Calculated properties

Ca2NiMoSb4 (P-4m2), at 6 GPa by DFT (PBE) → volume 22.4 Å³/atom
trigonal ordered Cd$_{0.5}$Zn$_{0.5}$Se (#156) by DFT (r2SCAN) → theoretical band gap 1.23 eV; vs measured: Cd0.5Zn0.5Se (alloy, F-43m): band gap = 2.1 eV (experimental value quoted from Adachi's 2009 compilation)
rhombohedral CuTaO$_3$ (#167) by DFT (PBEsol) → theoretical band gap 0.77 eV; vs measured: band gap = 2.23 eV (powder, diffuse reflectance)
TaS2, sheet by PET-OMat-S (machine-learned potential) (remark: without LO-TO splitting) → top optical phonon 392 cm-1
trigonal TaNbC (#156) by DFT (PBEsol) (remark: doubtful) → Drude plasma energy (along c) 3.188 eV
trigonal ordered WTiS$_{1.5}$Se$_{2.5}$ (#156) by PBE+D3(BJ) → lattice constant a 3.303 Å, lattice constant c 24.67 Å, density 6.800 g/cm³, mean distance to the nearest neighbour 2.476 Å
calcite-type ScBO3 (R-3c), -1% biaxial strain in the (11-20) plane by DFT (PBE) (remark: doubtful) → mean electron mass 1.51 m_e
MgZnO2 (P3m1), +3% biaxial strain in the (0001) plane, other dimensions held by DFT (PBEsol) → lowest optical phonon at the zone centre (negative if imaginary) 136.8 cm⁻¹, mean electronic relative permittivity 3.933, long-wavelength refractive index (mean over directions) 1.983
orthorhombic ordered Sn$_{1.5}$Si$_{1.5}$Ge$_2$C (#25) by DFT-LDA (remark: doubtful: it includes the strain energy of another functional's geometry) → energy of formation 0.40 eV/atom
β-AlCo by PET-OMat-S (machine-learned potential) → bulk modulus 176 GPa; vs measured: bulk modulus = 162 GPa (CsCl type)
rhombohedral CSi$_7$ (#146), -0.8% biaxial strain in the (0001) plane by GFN1-xTB (tight binding) → volume 17.2 Å³/atom
Ruddlesden-Popper Ba$_2$SnO$_4$, -1.2% biaxial strain in the (001) plane by DFT (PBE) → strain normal to the (001) plane 0.879 %
tetragonal Hf$_2$AuCuSi$_4$ (#115), +1.6% biaxial strain in the (110) plane by DFT (PBEsol) → strain normal to the (110) plane -0.827 %
orthorhombic Pt$_3$Zn$_3$Ga$_2$ (#25), on the lattice of Pt3Zn3Sn2 by DFT (PBE) → density of states within about 0.2 eV of the Fermi level 0.367 states/eV per atom
2H-SiC (P63mc), started as wurtzite by PBE+D3 → energy of formation -0.26 eV/atom; vs measured: SiC (phase not stated): formation enthalpy = -15.2 kcal/mol
rhombohedral PbSi$_6$C$_7$ (#160), -1% biaxial strain in the (0001) plane by RPBE → density of states within about 0.4 eV of the Fermi level 0.036 states/eV per atom
orthorhombic LiCuS$_2$ (#58) by DFT (PBEsol) → theoretical smallest direct gap 0.818 eV
orthorhombic PbHfO$_3$ (#62) by HSE06@PBE → theoretical band gap 3.73 eV; vs measured: PbHfO3 (perovskite, Pbam): band gap = 3.4 eV (optical measurement)
cubic CoSb$_3$ (#204) by PET-OMAD-S (machine-learned potential) → bulk modulus 88 GPa; vs measured: bulk modulus = 82 GPa (skutterudite, 298 K, 95% dense)
tetragonal ordered Sn$_{0.75}$Ge$_{0.25}$O$_2$ (#121), at 10 GPa by DFT (r2SCAN) → theoretical band gap 2.25 eV
hexagonal TiCoSi (#189), +2% uniaxial strain along [1-100] by DFT (PBEsol) → density of states within about 0.2 eV of the Fermi level 0.788 states/eV per atom, energy relative to the unstrained cell 3.786 meV/atom, uniaxial stress, positive in tension 4.757 GPa
trigonal NbAlN$_2$ (#164), +2.4% biaxial strain in the (0001) plane by DFT (PBE) → volume 10.2 Å³/atom
Sb2Se2Te, sheet, -1.5% biaxial strain in its plane by DFT (r2SCAN) → electron affinity 4.41 eV
Ga4P3As (Cm), -1.5% uniaxial strain along [010] by HSE06@PBE → theoretical band gap 1.91 eV; vs measured: GaP0.75As0.25 (alloy, F-43m): band gap = 2.12 eV (300 K, indirect, single-crystal epitaxial film, optical measurement)